DFT results

AM05 gives K2BiNbO6 (Fm-3m) (at 2 GPa) a theoretical smallest direct gap of 0.310 eV. PBE predicts that greenockite (CdS) has a theoretical smallest direct gap of 1.147 eV. Experimentally, CdS (P63mc) has a band gap of 2.42 eV (bulk). HSE06@PBE predicts that Al2LaO6Y (R32) has a theoretical smallest direct gap of 6.728 eV. HSE06@PBE gives Ag4ClI3 (P3m1) a theoretical smallest direct gap of 2.043 eV. PBEsol predicts that As2Be2Ca (P-3m1) ([0001] axis strained by +2%, remaining dimensions unchanged) has a theoretical smallest direct gap of 1.122 eV. GW (G₀W₀@PBE) gives BiSbSe2Te (R3m) a theoretical smallest direct gap of 0.572 eV. Experiment gives BiSbSe2Te (tetradymite solid solution, R-3m) a band gap of 0.3 eV (77 K, scanning tunneling spectroscopy). PBE+D3(BJ) predicts that Cd3Na2Se4 (P-43m) has a theoretical smallest direct gap of 1.022 eV. PBE gives wurtzite CSn (P63mc) a theoretical smallest direct gap of 0.768 eV. HSE06 predicts that BiSbSe3 (C2/m) (remark: doubtful: the step to a band edge, which was taken from another method's bands, may not hold here) has a theoretical smallest direct gap of 0.524 eV. HSE06@PBE gives AsGa4P3 (P-4m2) (biaxial ε_∥ = -1.6%, (001) plane) a theoretical smallest direct gap of 2.170 eV. HSE06@PBE predicts that H2NaO2Rb (Pm) ([001] axis strained uniaxially by -1%) has a theoretical smallest direct gap of 4.351 eV. PBE0 gives WSTe (R3m) a theoretical smallest direct gap of 2.693 eV. GW (G₀W₀@PBEsol) predicts that AlInP2 (P-4m2) has a theoretical smallest direct gap of 2.456 eV. Measurements on Al0.5In0.5P (alloy, F-43m) find a smallest direct gap of 2.69 eV (film, 5 K). LDA predicts that zinc-blende CdSe (F-43m) has a theoretical smallest direct gap of 0.363 eV. In the lab, CdSe (F-43m) shows a band gap of 1.7 eV (sphalerite, 300 K, direct). PBE predicts that β-AlGaO3 (applied [001]–[010] shear of +1.8%) has a theoretical smallest direct gap of 3.236 eV. In the lab, AlGaO3 (alloy, R-3c) shows a band gap of 6.45 eV (film, XPS energy-loss onset). PBEsol+D3 gives GaAl2PAs2 (P3m1) (-1.5% uniaxial strain along [0001]) a theoretical smallest direct gap of 1.459 eV.